CuLa6Se5 (space group C2/m) / r2SCAN / lattice constant a: 7.493 Å / lattice parameter b: 12.96 Å / cell length c: 7.482 Å / ρ: 6.266 g/cm³ / mean nearest-neighbour distance: 3.028 Å / conventional unit-cell parameter β: 109.5 deg
NiPd5 (space group P4/mmm), (110) surface plane, t_film = 5.8 Å / LDA / density of states within about 0.2 eV of the Fermi energy: 2.028 states/eV per atom / spin polarization near EF: -34.21 % / maximum local spin moment: 0.902 Bohr magnetons
AgH3NBr (space group P2_1/m), (010) surface plane, t_film = 8.9 Å / HISS / E_vac − E_VBM: 6.42 eV
L12 Fe3Ga (space group Pm-3m), Hg substituting for Ga, 12.5% Hg / HLE17 / density of states within about 0.4 eV of the Fermi energy: 0.617 states/eV per atom / spin polarization near EF: -56.06 % / total spin moment per cell: 60.41 Bohr magnetons / maximum local spin moment: 2.637 Bohr magnetons
YHSe2, neutral Se vacancy (3-fold site) in a sheet, 32-atom cell / HSEsol (remark: doubtful) / conduction band minimum below the vacuum level: 4.05 eV
Ni4CaSi6 (space group I-42m), Si-site Sb (8-fold site), 1 out of 18 / r2SCAN-L / density of states within about 0.4 eV of the Fermi energy: 0.367 states/eV per atom
Lu4Hf3O12 (space group P-1), (110) surface, 7.8 Å film / PBEsol / E_vac − E_VBM: 6.01 eV
Cd2Zn3Te5 (space group R3m), As substituting for Te (site 4 of 5), 1 in 20 / SevenNet-l3i5 (machine-learned potential) / substitution energy: 0.89 eV
Ni3Fe5B4 (space group Amm2), neutral Fe-on-Ni antisite defect (next to 4 B, 5 Fe and 6 Ni), 36 atoms per supercell / PBEsol / density of states within about 0.4 eV of the Fermi energy: 0.817 states/eV per atom / spin polarization near EF: -20.90 % / total spin moment per cell: 28.08 Bohr magnetons / maximum local spin moment: 1.867 Bohr magnetons
AuPd (space group Pmma), (100) surface plane, t_film = 4.7 Å / optB88-vdW (remark: doubtful: it includes the strain energy of another functional's geometry) / surface energy σ: 1.29 J/m2
Zn4Cu2La (space group I4/mmm), (101) surface plane, t_film = 8.0 Å / HSEsol / calculated band gap Eg: 0.00 eV
GaSc3Y2N6 (space group C2/m), (100) surface plane, t_film = 20.6 Å / SCAN / E_vac − E_VBM: 3.15 eV
Al6CoSi2 (space group P31m), neutral missing Al atom (12-fold site), 27 atoms per supercell / optB86b-vdW / density of states within about 0.4 eV of the Fermi energy: 0.333 states/eV per atom
Hf3Co2Ga4 (space group P-6) / HSE06 / formation energy: -0.46 eV per atom
BeZn2SeTe2 (space group P3m1), (11-20) surface, 4.1 Å film / BEEF-vdW / conduction band minimum below the vacuum level: 3.28 eV
Ir2CaSrSi2 (space group P4mm), Ir-site Co, 1 out of 8 / PBEsol / substitution energy: 0.77 eV
Sc3GaN4 (space group C2/m), (010) surface, 4.7 Å film / r2SCAN+rVV10+SOC / E_vac − E_VBM: 3.78 eV
NiIr2O6 (space group P4_2/mnm), (001) surface plane, t_film = 9.2 Å / r2SCAN / net magnetic moment μ: 0.23 Bohr magnetons per atom
AlGa2P3 (space group Pm), neutral missing Al atom (site 2 of 2), 24 atoms per supercell / r2SCAN / calculated maximum gap around the Fermi energy: 1.524 eV / calculated HOMO-LUMO gap: 0.000 eV
Ti5MgN6 (space group C2/m), (010) surface plane, t_film = 8.9 Å / PBEsol / density of states within about 0.2 eV of the Fermi energy: 0.408 states/eV per atom
Co4Ru3Ge2Si2 (space group P3m1), Ru-site Mn (7-fold site), 1 out of 9 / PBEsol / substitution energy: -0.14 eV
Al2Cu2S3Te (space group C2), Te-site Sb, 1 out of 4 / LDA / calculated maximum gap around the Fermi energy: 0.926 eV / calculated HOMO-LUMO gap: 0.000 eV
SnCs2Cl4Br2 (space group I4/mmm), (100) surface plane, t_film = 7.5 Å / PET-MAD-S 1.6 (machine-learned potential) / surface energy σ: 0.12 J/m2
TiNa2TeO6 (space group R-3), (11-20) surface plane, t_film = 10.8 Å / MACE-MPA-0 (machine-learned potential) / surface energy σ: 0.87 J/m2
Ti3Sb (space group I4/mcm), (101) surface plane, t_film = 9.3 Å / r2SCAN / WF: 3.65 eV
monoclinic AgCNS, C-site B, 1 out of 8 / HSE06 / calculated maximum gap around the Fermi energy: 3.314 eV / calculated HOMO-LUMO gap: 0.000 eV [lab value: AgCNS (C2/c): band gap = 3.4 eV (powder, nanostructure, diffuse reflectance)]
stannite copper cadmium tin selenide (space group I-42m), Sn-site Mn, 1 out of 4 / TM / total spin moment per cell: 3.026 Bohr magnetons / maximum local spin moment: 3.894 Bohr magnetons
Cu4Ca2Si3P (space group P4mm), neutral Si-on-P antisite defect, 40 atoms per supercell / r2SCAN / mean radial displacement of the defect's first coordination shell (positive outward): 0.008 Å / maximum host-atom displacement: 0.028 Å
anhydrous calcium sulfate (CaSO4) (space group P6_422), S-site Se, 1 out of 6 / r2SCAN / lattice constant a: 7.011 Å / cell length c: 6.336 Å / mean dopant–neighbour distance over the 4 closest atoms: 1.638 Å / volumetric strain based on volume per atom: 1.856 %
IrIn3 (space group P42/mnm), Al substituting for In (8-fold site), 1 in 24 / vdW-DF-C09 (remark: doubtful: it includes the strain energy of another functional's geometry) / substitution energy: -0.46 eV
Rh6HfSiP3 (space group P-6), P-site C, 11.1% C substitution / TASK / density of states within about 0.4 eV of the Fermi energy: 0.391 states/eV per atom
Sr2PtPd3Si4 (space group C222), neutral Pd vacancy (4-fold site), 30-atom cell / r2SCAN+D3(BJ)+SOC / density of states within about 0.4 eV of the Fermi energy: 0.443 states/eV per atom